DFT results

SmCrS$_3$ in Pnma | r²SCAN | energy of formation: -1.73 eV per atom
Mg4As2N in I4/mmm | r²SCAN | energy of formation: -0.72 eV per atom
HfMoTe in P4/nmm | r²SCAN+rVV10 | energy of formation: -0.42 eV per atom
NbGa$_2$Al in I$\bar{4}$m2 | GGA-PBEsol | energy of formation: -0.41 eV per atom
NbCuP2 in I-42d | r²SCAN | energy of formation: -0.15 eV per atom
GeOsS in P2$_1$/c | r²SCAN | energy of formation: -0.23 eV per atom
NaHSe in R$\bar{3}$m | r²SCAN+rVV10 | energy of formation: -0.70 eV per atom [expt.: NaHSe (phase not stated): formation enthalpy = -27.8 kcal/mol (298 K)]
huntite-type YGa$_3$(BO$_3$)$_4$ | r²SCAN | energy of formation: -2.59 eV per atom
LaAu$_2$Si$_2$ in I4/mmm | r²SCAN | energy of formation: -0.69 eV per atom
NaTl$_4$ in P$\bar{3}$m1 | r²SCAN | energy of formation: -0.03 eV per atom
Na3Ca2TaO6 in Fddd | r²SCAN | energy of formation: -2.77 eV per atom
Y$_2$PI$_2$ in P$\bar{3}$m1 | rev-vdW-DF2 | energy of formation: -1.61 eV per atom
LiSn(CN$_2$)N in P3m1 | HSE06 | energy of formation: -0.02 eV per atom
Sr$_2$H$_2$(BH$_4$)Br in R3m | r²SCAN | energy of formation: -0.78 eV per atom
NdIr$_2$PtB$_2$ in Cmmm | r²SCAN+rVV10 | energy of formation: -0.70 eV per atom
LiCu$_9$Zn$_7$Al$_2$ in R3m | r²SCAN | energy of formation: -0.14 eV per atom
Cu$_2$ZrCl$_6$ in R$\bar{3}$ | r²SCAN+rVV10 | energy of formation: -1.47 eV per atom
AgAl$_2$ in I4/mcm | r²SCAN | energy of formation: 0.10 eV per atom
TiSi$_5$N$_8$ in I$\bar{4}$ | r²SCAN | energy of formation: -1.18 eV per atom
cotunnite-type SnCl$_2$ in Pnma | r²SCAN+rVV10 | energy of formation: -1.22 eV per atom [expt.: formation enthalpy = -1.123 eV/atom (298 K, tabulated standard enthalpy of formation)]
orthorhombic LaScO$_3$ | r²SCAN | energy of formation: -3.83 eV per atom
NaHoIn$_8$ in Amm2 | r²SCAN | energy of formation: -0.24 eV per atom
Sb(OH)F$_2$ in Cc | r²SCAN | energy of formation: -1.84 eV per atom
Cs$_2$Cu$_2$SnO$_4$ in C2 | r²SCAN | energy of formation: -1.22 eV per atom
Ba$_2$(CN$_2$)Br$_2$ in C2/m | r²SCAN | energy of formation: -1.66 eV per atom
K$_2$Li$_2$Be$_3$F$_{10}$ in Fdd2 | r²SCAN+rVV10 | energy of formation: -3.38 eV per atom
BiGaSe$_3$ in C2/m | r²SCAN+rVV10 | energy of formation: -0.48 eV per atom
B2 FeRh in Pm-3m | GGA-PBEsol | energy of formation: 0.00 eV per atom
KAgO2 in Cmcm | r²SCAN | energy of formation: -0.78 eV per atom
Na$_2$AgBi in Cmcm | r²SCAN | energy of formation: -0.36 eV per atom
LiPdTe in F$\bar{4}$3m | r²SCAN | energy of formation: -0.71 eV per atom
Sc$_6$Sn$_5$ in Ibam | r²SCAN | energy of formation: -0.73 eV per atom